Simulation summary

ordered Ge0.5Si0.5S2 (I-4), (100) facet by r²SCAN+rVV10 -> surface formation energy 0.6 J m-2
Ba7PbW16O48 (C2/m) by DFT-PBEsol -> G 43 GPa, tensile modulus 112 GPa
Nb5GaSn2 (I4/mcm) by DFT (r2SCAN) -> volume per atom 18 Å^3/atom; vs measured: volume = 18.13 Å³/atom (diffraction)
tennantite (Cu12As4S13) by DFT (r2SCAN) (remark: the magnetic order is undecided) -> magnetic moment 0.1 Bohr magnetons per atom